First-principles data

Formula  Symmetry  Case  Method  Remark  Result  measured
LuNaO2  R-3m  -  G₀W₀@r2SCAN, before the exciton  -  computed G0W0 band gap without excitonic effects 6.44 eV  -
In2CuNa2(0001)  R-3m  -  DFT (r2SCAN)  -  WF 2.30 eV  -
Bi3SbTe6  P2_1/m  -  HSE06 with spin-orbit coupling  -  relative weight of the Rashba component in the HSE06 conduction-band-edge spin texture 0.00 %; valley splitting energy at the top of the valence band with the HSE06 hybrid functional 0.000 meV; HSE06 lowest direct band gap minus fundamental band gap, both including spin–orbit coupling 0.12 eV  -
CuK2Sb  Cmcm  -  DFT (r2SCAN)  -  net magnetization 0.00 μB/atom  -
Cu2CdSiS4  Pmn21  -  r2SCAN+rVV10  -  average volume per atom 18.9 Å^3/atom  volume = 19.24 Å³/atom (diffraction)
NiCa4O6  R-3c  -  DFT (r2SCAN)  -  average volume per atom 12.0 Å^3/atom  -
GdNaSe2  R-3m  -  DFT (r2SCAN)  -  formation energy from the elements -1.96 eV atom⁻¹  -
CuSr3Ge2(201)  Pnma  -  r2SCAN+rVV10  -  WF 3.03 eV  -
OsTi7Al16O40  Fmm2  -  DFT (r2SCAN)  -  bulk elastic modulus 202 GPa  -
Sn2Au4K(110)  I4/mcm  -  DFT (r2SCAN)  -  non-dissociative CH4 adsorption energy with the r2SCAN functional -0.12 eV  -
GaO (gallium(II) oxide)  Imm2  (132) surface  DFT (r2SCAN)  -  surface energy 1.18 J m-2  -
MgSbF5  P2_1/c  -  G0W0 with spin-orbit coupling  -  computed band gap E_g 7.60 eV  -
smithsonite (ZnCO3)  R-3c  neutral O vacancy  DFT (r2SCAN)  -  vacancy-induced change in total magnetic moment 0.00 μ_B  -
MgHf(BO3)2  R-3  -  r2SCAN+rVV10  -  average volume per atom 9.7 Å^3/atom  -
CrP3O9 (chromium(III) metaphosphate)  P2_1/c  -  r2SCAN+U  -  average volume per atom 14.7 Å^3/atom  volume = 14.56 Å³/atom (diffraction)
MgTe2O5  Pbcn  -  hybrid DFT (HSE06)  -  computed minimum direct band gap 3.37 eV  -
SnInSb  P3m1  interstitial F atom (F_i)  r2SCAN+rVV10  -  binding energy of a single interstitial F atom 2.81 eV; ΔV on adding one F atom 17.0 Å³; change in total cell magnetisation on addition of one fluorine atom 0.00 μ_B  -
SnIn4Zn7Ag4Te16  I-4  -  HSEsol  -  D_calc 5.83 g/cm³; energy relative to competing phases 47 meV atom⁻¹  -
tetragonal CoLa2O4  I4/mmm  -  DFT (r2SCAN)  -  elongation of the Wulff shape 1.32; flatness of the Wulff construction 1; Wulff-averaged surface energy 0.96 J m-2; E_f of a 5 nm nanoparticle -2.831 eV atom⁻¹; {001} Wulff area fraction 0.3 %  -
Sm2As4O9  P-1  -  PBE0  4f levels left out  computed band gap E_g 5.25 eV  -
Ti2ON2  Cmc2_1  -  hybrid DFT (HSE06)  -  computed band gap E_g 3.27 eV  -
In3Cd3Y2  Pmmm  -  DFT (PBEsol)  -  average volume per atom 23.0 Å^3/atom  -
Fe6ZnInN2  Fm-3m  -  r2SCAN+rVV10  -  average volume per atom 11.2 Å^3/atom  -
C2H4N4  Cc  -  DFT (r2SCAN)  -  computed band gap E_g 5.71 eV  -
TlRbSe3  Cmc2_1  -  hybrid DFT (HSE06)  -  computed minimum direct band gap 1.29 eV; computed band gap with SOC 1.25 eV  -
Ga8As7N  F-43m  -  hybrid DFT (HSE06)  -  net magnetization 0.00 μB/atom  -
MgAg2GeSe4  I-4  -  DD-r2SCANH with spin-orbit coupling  -  computed band gap E_g 1.75 eV  -
Lu5Si3C(10-12)  P6_3/mcm  -  DFT (r2SCAN)  -  WF 3.55 eV  -
GaCuCa2  Pmc2_1  -  r2SCAN+rVV10  -  net magnetization 0.00 μB/atom  -
Ti6C3N2H  C2/m  -  DFT (r2SCAN)  -  formation energy from the elements -1.29 eV atom⁻¹  -
CuLa2Te4  P2_1  neutral Cu vacancy (VCu), Cu-rich regime  r2SCAN+rVV10  -  E_form -0.09 eV  -
MoAl15Y16O48(102)  P-1  -  DFT (r2SCAN)  -  surface energy 1.64 J m-2  -